According to Tersoff (force field), gallium nitride ((101̄0) biaxial strain, ε = +2.4%) has an energy relative to the unstrained cell of 14.71 meV/atom and a mean in-plane stress, positive in tension of 8.447 GPa.
According to r2SCAN+D3(BJ)-ATM, lanthanum niobate [I4₁/a, No. 88] (3 GPa) has a calculated smallest direct gap of 4.779 eV. Measurements on LaNbO4 (monoclinic fergusonite, C2/c) at ambient pressure find a band gap of 4.35 eV (powder, UV-vis diffuse reflectance).
According to r2SCAN+rVV10, AuCu₅Sn₆ [P3̄m1, No. 164] has a density of states within about 0.4 eV of the Fermi level of 0.306 states/eV per atom.
At the DFT-PBEsol level, In₂GeSiO₇ [Cm, No. 8] ((001) biaxial strain, ε = -2%) shows a volume of 12.2 Å³ per atom.
According to r2SCAN+rVV10, tin monosulfide [P6₃mc, No. 186] (remark: doubtful: it relaxed to a cell whose proportions differ from the given one's by over 8%) has a lowest optical phonon at the zone centre (negative if imaginary) of 38.35 cm⁻¹.
According to HSE03, MgZnBi₄O₁₂ [Pm, No. 6] ((001) biaxial strain, ε = -1.6%) has a calculated band gap of 0.74 eV.
At the PET-OMat-S (machine-learned potential) level, Zr₂TiCrN₄ [P2/m, No. 10] shows a volume of 10.7 Å³ per atom.
At the PBE+U level, Mn₃Ni₄AgO₁₂ [R3̄, No. 148] shows a volume of 9.9 Å³ per atom.